First-principles data

## Li$_{2}$Cd$_{2}$PSb (#160)
AM05 results
remark: without LO-TO splitting
top zone-centre optical mode: 319 cm⁻¹

## Cd$_{2}$Zn$_{3}$S$_{2}$Se$_{3}$ (#44)
Stillinger-Weber (force field) results
remark: without LO-TO splitting
top zone-centre optical mode: 440 cm⁻¹

## BaNiF$_{6}$ (#148)
HSE06 results
theoretical E$_{gap}$: 4.29 eV

## HfS3 (P21/m), +3% uniaxial strain along [010]
SOGGA11-X results
theoretical E$_{gap}$: 3.88 eV
expt.: unstrained HfS3 (monoclinic P2_1/m, P21/m): band gap = 2.45 eV (single crystal, UV-VIS absorption)

## Rb$_{2}$HgO$_{2}$ (#139), -3% biaxial strain in the (110) plane
HSE06@PBE results
theoretical E$_{gap}$: 3.59 eV

## Sc$_{2}$PdAl$_{3}$ (#166)
HSE12s results
electronic density of states near the Fermi level (within about 0.2 eV): 0.567 states/eV per atom

## TiB (#63)
PBEsol results
volume per atom: 10.4 Å^3/atom
expt.: TiB (Pnma): volume = 10.67 Å³/atom (diffraction)

## C15 HfNi$_{2}$
HSE12s results
volume per atom: 13.5 Å^3/atom
expt.: volume = 13.72 Å³/atom (diffraction)

## LiInS$_{2}$ (#31)
r2SCAN results
remark: doubtful
directional harmonic mean hole mass ⟨1/m$_{h}$*⟩⁻¹: 1.214 m0

## NaInSnF6 (P312), +0.5% biaxial strain in the (0001) plane
mTASK results
theoretical E$_{gap}$: 5.68 eV

## Fr$_{2}$Ga$_{2}$As$_{2}$O (#12)
r²SCAN+D3(BJ) results
directional harmonic mean hole mass ⟨1/m$_{h}$*⟩⁻¹: 1.712 m0

## YMgNS (#166)
r²SCAN+D3(BJ) results
volume per atom: 18.0 Å^3/atom